First-principles data

Within r2SCAN+U, ferric niobate (P2/c, no. 13) is found to have a compression modulus of 182 GPa.

Within r2SCAN, Zr6Pb2Se (P-62m, no. 189) is found to have a compression modulus of 114 GPa.

Within r2SCAN+U, cubic strontium titanium trioxide (Pm-3m, no. 221) is found to have a compression modulus of 189 GPa. In the lab, it shows a bulk modulus of 174.1 GPa (adiabatic).

Within r2SCAN, GdCoB2 (Pnma, no. 62) is found to have a compression modulus of 146 GPa.

Within r2SCAN, Th4Pa3Rh3 (P6_3mc, no. 186) is found to have a compression modulus of 91 GPa.

manganese distannide (I4/mcm, no. 140) was studied in r2SCAN, where its compression modulus equals 56 GPa.

LaNiP (I4_1md, no. 109) was studied in r2SCAN, where its compression modulus equals 112 GPa.

Li3Sc2Mg2B2 (P-6m2, no. 187) was studied in r2SCAN, where its compression modulus equals 41 GPa.

Within r2SCAN+rVV10, germanium(IV) oxide (P2/m, no. 10) is found to have a compression modulus of 71 GPa. Experiment gives GeO2 (argutite, P42/mnm) a bulk modulus of 258 GPa (isothermal).

Within r2SCAN, Nb3Zn (Pm-3n, no. 223) is found to have a compression modulus of 168 GPa.

Within r2SCAN+rVV10, CsTlHgF6 (Pmmm) (no spin) is found to have a compression modulus of 29 GPa.

K2CuPdCl5 (P4/mmm, no. 123) was studied in r2SCAN, where its compression modulus equals 33 GPa.

Within r2SCAN, LiMnIrSb (F-43m, no. 216) is found to have a compression modulus of 134 GPa.

lead(II) metasilicate (R-3, no. 148) was studied in r2SCAN+rVV10, where its compression modulus equals 51 GPa. Measurements on PbSiO3 (P2/c) find a bulk modulus of 52 GPa (synchrotron X-ray diffraction in a diamond anvil cell with helium).

TbFeH3 (Pm-3m) (no spin) was studied in PBE, where its compression modulus equals 130 GPa.

Within r2SCAN, GdC6 (P6/mmm, no. 191) is found to have a compression modulus of 192 GPa.

Ni2Be2Cd (I4/mmm, no. 139) (no spin) was studied in r2SCAN, where its compression modulus equals 148 GPa.

Within r2SCAN, EuYB2O6 (Fm-3m, no. 225) is found to have a compression modulus of 257 GPa.

Sc3Zr2In3 (P6_3/mcm, no. 193) was studied in r2SCAN, where its compression modulus equals 79 GPa.

Within r2SCAN+U, BeMnAlO4 (P2_1, no. 4) is found to have a compression modulus of 208 GPa.

Within r2SCAN, YCd3 (Fm-3m, no. 225) is found to have a compression modulus of 66 GPa.

Within r2SCAN+U, FeAlO2 (R-3m, no. 166) is found to have a compression modulus of 177 GPa.

Within r2SCAN, PdPtZn2Sb2 (P-4m2, no. 115) is found to have a compression modulus of 96 GPa.

Within PBE, Mo3N2 (I4/mmm, no. 139) is found to have a compression modulus of 312 GPa.